We ran GFN1-xTB (tight binding) on Al₆GaP₇ [R3m, no. 160] and found that its G_Hill is 37.96 GPa, its VRH-averaged elastic modulus E is 96.08 GPa, its second-order elastic constant C11 is 126.0 GPa, its second-order elastic constant C12 is 43.34 GPa, its second-order elastic constant C13 is 35.33 GPa and its second-order elastic constant C33 is 134.7 GPa. We ran HSE06@PBE on SiWO₅ [I4mm, no. 107] (at 15 GPa) and found that its computed VBM–CBM gap is 3.67 eV. When a two-dimensional crystal of GeAsSe is calculated with SevenNet-l3i5 (machine-learned potential) (remark: without LO-TO splitting), the highest optical phonon frequency at Γ is 274 cm-1. When AlFe₂Gd₃Ge₂ [Cmcm, no. 63] is calculated with PBE+U, the length of lattice vector a is 4.256 Å, the cell parameter along the b axis is 10.79 Å and the cell length c is 14.37 Å. When ZrBaO₂Se [P4/mmm, no. 123] (at 2.5 GPa) is calculated with DFT (PBEsol) (remark: without LO-TO splitting), the highest optical phonon frequency at Γ is 350 cm-1. When SnVS₄ [Cmmm, no. 65] (at 1 GPa) is calculated with DFT-LDA, the total magnetic moment per atom is 0.15 μ_B/atom. When BiZnK₄As [R3m, no. 160] (-0.5% biaxial strain in the (10-10) plane) is calculated with DFT (PBE), the V/N is 41.5 Å³/atom. When barium zirconium oxide (BaZrO₃) [I4/mcm, no. 140] (-1.5% uniaxial strain along [001]) is calculated with SevenNet-0 (machine-learned potential) (remark: doubtful), the V/N is 15.3 Å³/atom. As measured, unstrained BaZrO3 (Pm-3m) has a volume of 14.73 Å³/atom (diffraction).